Calculated properties

We ran GGA-PBE on LaRu3Si2 (P6/mmm, No. 191) (-1.5% strain applied along the [0001] axis) and found that its D(E) averaged from about 0.2 eV below to about 0.2 eV above E_F is 0.870 states/eV per atom and its uniaxial stress (+ tensile, − compressive) is -0.757 GPa.
We ran PET-OMat-S (machine-learned potential) on MnGeS2 (Pmmm, No. 47) and found that its volume is 18.6 A^3/atom.
We ran GGA-PBE on ZrGeO4 (Cmmm, No. 65) and found that its reciprocal of the direction-averaged inverse hole effective mass is 1.769 mₑ, its G_Hill is 102.3 GPa, its E_Hill is 261.8 GPa, its Poisson's ratio ν_H in the Hill approximation is 0.280 and its longitudinal wave speed c_L in a polycrystal is 7.804 km/s.
We ran optB86b-vdW on Nb (Im-3m) and found that its bulk elastic modulus is 182 GPa. As measured, it has a bulk modulus of 169 GPa (bcc).
When Nd2O2Te (P-3m1) is calculated with r²SCAN+D3(BJ), the volume is 20.7 A^3/atom. Experiment gives Nd2O2Te (I4/mmm) a volume of 20.75 Å³/atom (diffraction).
We ran rVV10 on WMo3S4Te4 (P3m1) and found that its a-axis length is 3.390 Å, its cell length c is 26.83 Å, its D_calc is 6.905 g cm⁻³ and its nearest-neighbor distance averaged over all atoms is 2.608 Å.
When AgScO2 (P3m1, No. 156) is calculated with r²SCAN (remark: doubtful: the cell is unstable against strain in DFT), the C11 is 133.7 GPa, the C12 is 93.80 GPa, the C13 is 69.95 GPa, the C33 is 134.6 GPa and the C44 is 0.27 GPa.
When InGaN2 (P3m1, No. 156) (+2% biaxial strain in (0001), no Poisson relaxation) is calculated with GGA-PBE, the strain-induced change in total energy is 10.40 meV per atom and the mean in-plane normal stress in the tension-positive convention is 5.909 GPa.